Formula & Space group & System & Functional & Remark & Result & experiment \\
\hline
K2LiAg3V2O8 & P-4 & - & PBEsol & - & atomic volume 14 Å3/atom & - \\
CaPd4In2Sn & R-3m, no. 166 & - & HSE03 & - & calculated E_g 0.0 eV & - \\
AgCu2SbS4 & I-42m, no. 121 & - & PET-MAD-S 1.6 (machine-learned potential) & - & Voigt–Reuss–Hill shear modulus 22.00 GPa; Young's modulus (Voigt–Reuss–Hill average) 59.60 GPa; elastic stiffness c11 87.00 GPa; elastic stiffness c12 61.22 GPa; elastic stiffness c13 59.08 GPa; elastic stiffness c33 82.97 GPa & - \\
CuClI & P-1, no. 2 & uniaxial strain ε = -0.75% along [100] & rev-vdW-DF2 & - & calculated E_g 0.0 eV & - \\
2H-TaS2 & - & (0001) plane strained biaxially by +0.5% & optB88-vdW & - & atomic volume 20 Å3/atom & unstrained TaS2 (P63/mmc): volume = 19.18 Å³/atom (diffraction) \\
Sc2GaAlN4 & Cm, no. 8 & - & LDA & - & calculated E_g 0.9 eV & - \\
MgGa2O4 & Pnma, no. 62 & - & HSE06 & - & calculated E_g^dir 4.931 eV & - \\
CaLi & Pm-3m, no. 221 & - & LDA & - & atomic volume 29 Å3/atom & - \\
GdCN2F & Cmcm, no. 63 & - & PBEsol & - & Voigt–Reuss–Hill shear modulus 49.01 GPa; Young's modulus (Voigt–Reuss–Hill average) 123.5 GPa; maximum site-projected spin moment 6.791 μ_B; Poisson's ratio ν_H in the Hill approximation 0.260; polycrystalline longitudinal sound velocity 4.983 km/s; S-wave velocity of the polycrystalline material 2.838 km/s & - \\
Ca2MnI6 & P-31m, no. 162 & at p = 2 GPa & rev-vdW-DF2 & - & maximum site-projected spin moment 4.318 μ_B; magnetocrystalline anisotropy K per atom (K > 0 for an easy axis) -0.012 meV per atom; K_MCA (> 0 for an easy axis) -0.054 MJ/m³; orbital moment of the most magnetic element 0.028 μ_B & - \\
Cd2Al2S4Se & P-3m1, no. 164 & - & vdW-DF-cx & - & atomic volume 22 Å3/atom & - \\
Ni2In3 & P-3m1, no. 164 & uniaxial strain ε = +2.4% along [0001] & r²SCAN & doubtful & E(ε) − E(0) 5.219 meV per atom & - \\
SrMn2N3 & Cmcm, no. 63 & (010) plane strained biaxially by -0.75% & MACE-MPA-0 (machine-learned potential) & - & E(ε) − E(0) 0.600 meV per atom; average in-plane stress (σ_xx + σ_yy)/2 (tensile > 0) -0.942 GPa & - \\
V12Cu3Ni & I4/mmm, no. 139 & - & MACE-MPA-0 (machine-learned potential) & - & minimum optical phonon frequency ω_min at the Γ point (imaginary modes negative) -51.66 cm⁻¹ & - \\
SrAg2SeTe & P3m1, no. 156 & (10-10) plane strained biaxially by +1.5% & PBEsol & - & calculated E_g 0.2 eV & - \\
Sr3Sb2O8 & R-3m & +2% biaxial strain in the (0001) plane & PET-OMAD-S (machine-learned potential) & - & atomic volume 16 Å3/atom & - \\
AgCd2InS4 & Cm & - & N12 & - & median photon energy hν for optical transitions 5.340 eV & - \\
NbC2 & P6/mmm, no. 191 & cell parameters taken from NbB2 & HSEsol & - & calculated E_g 0.0 eV & - \\
HfNi2As2 & I4/mmm, no. 139 & - & r²SCAN & - & crystal density 10.01 g/cm3; average nearest-neighbor distance 2.443 angstrom; a-axis length 3.632 angstrom; c-axis length 11.22 angstrom; avg. NN distance at the Hf site (16 neighbors) 3.120 angstrom & - \\
VMo4Sn & Cmmm, no. 65 & - & PBEsol & - & electronic DOS in a window of about ±0.2 eV centered on the Fermi energy 1.010 states/eV per atom & - \\
AuAgPd6In4 & P3m1, no. 156 & - & PBEsol & - & ΔE_f -0.4 eV/atom & - \\
FeTi2Si2 & Immm, no. 71 & +3% shear deformation between [001] and [010] & PET-OMat-S (machine-learned potential) & - & E(ε) − E(0) 4.679 meV per atom; shear component of the stress tensor 3.559 GPa & - \\
fct CoPt & - & (001) plane strained biaxially by +1.5% & PBEsol & - & average in-plane stress (σ_xx + σ_yy)/2 (tensile > 0) 5.266 GPa & - \\
Cu2Al3 & I4/mmm, no. 139 & - & LDA & - & electronic DOS in a window of about ±0.2 eV centered on the Fermi energy 0.335 states/eV per atom & - \\